Computed values

- B2 Ba2 Cd1 O6 (C2/m): r²SCAN (remark: without LO-TO splitting) highest Γ-point phonon frequency 1229 cm-1
- B2 Ba2 Cl1 Gd1 O6 (P2_1/m): r²SCAN (remark: without LO-TO splitting) highest Γ-point phonon frequency 1344 cm-1
- Ag6 F12 Ir1 (R-3): r²SCAN (remark: without LO-TO splitting) highest Γ-point phonon frequency 540 cm-1
- TaRuP (Pnma): r²SCAN (remark: without LO-TO splitting) highest Γ-point phonon frequency 425 cm-1
- Cu2 Fe1 S4 Sn1 (P-42m): r²SCAN (remark: without LO-TO splitting) highest Γ-point phonon frequency 323 cm-1 [observed: Cu2 Fe1 S4 Sn1 (I-42m): highest zone-centre phonon 350 cm⁻¹ (nanostructure, 295 K, far-infrared reflectivity)]
- Ba1 Cu2 S4 Sn1 (P3_121): r²SCAN (remark: without LO-TO splitting) highest Γ-point phonon frequency 358 cm-1
- Sr5B4TeO14 (P4/mnc): r²SCAN (remark: without LO-TO splitting) highest Γ-point phonon frequency 1481 cm-1
- Au1 La1 Sr1 Te3 (Pnma): r2SCAN+rVV10 (remark: without LO-TO splitting) highest Γ-point phonon frequency 160 cm-1
- Ba3CaIrO6 (R-3c): r²SCAN (remark: without LO-TO splitting) highest Γ-point phonon frequency 584 cm-1
- As1 Ca1 Mg1 Sb1 Sr1 (Cmc2_1): r2SCAN+rVV10 (remark: without LO-TO splitting) highest Γ-point phonon frequency 294 cm-1
- HfFeRhAl (F-43m): r²SCAN (remark: without LO-TO splitting) highest Γ-point phonon frequency 294 cm-1
- K2 O3 Te1 (P-3): r²SCAN (remark: without LO-TO splitting) highest Γ-point phonon frequency 765 cm-1
- Cs2NpBr6 (Fm-3m): r2SCAN+rVV10 (remark: without LO-TO splitting) highest Γ-point phonon frequency 195 cm-1
- Ba2 S3 (I4_1md): r2SCAN+rVV10 (remark: without LO-TO splitting) highest Γ-point phonon frequency 478 cm-1
- F5 Sc1 Sn1 (Immm): r²SCAN (remark: has imaginary modes; without LO-TO splitting) highest Γ-point phonon frequency 518 cm-1
- HfZr2S6 (C2/m): r2SCAN+rVV10 (remark: without LO-TO splitting) highest Γ-point phonon frequency 339 cm-1
- Sr2MnMoO6 (P21/c): r2SCAN+U (remark: without LO-TO splitting) highest Γ-point phonon frequency 764 cm-1
- C6H12FeN8O8 (P-1): r2SCAN+rVV10 (remark: without LO-TO splitting) highest Γ-point phonon frequency 3631 cm-1
- F1 N1 Sr2 (R-3m): r²SCAN (remark: without LO-TO splitting) highest Γ-point phonon frequency 431 cm-1
- Br1 I2 K3 (P-3m1): r2SCAN+rVV10 (remark: without LO-TO splitting) highest Γ-point phonon frequency 145 cm-1
- Ag1 O6 Sc1 Se2 (Pnma): r²SCAN (remark: has imaginary modes; without LO-TO splitting) highest Γ-point phonon frequency 868 cm-1
- In1 La1 Sr2 Te4 (P2/m): r2SCAN+rVV10 (remark: without LO-TO splitting) highest Γ-point phonon frequency 147 cm-1
- GeNb2O6 (Cc): r²SCAN (remark: without LO-TO splitting) highest Γ-point phonon frequency 911 cm-1
- K5AgBi2 (R-3m): r2SCAN+rVV10 (remark: without LO-TO splitting) highest Γ-point phonon frequency 169 cm-1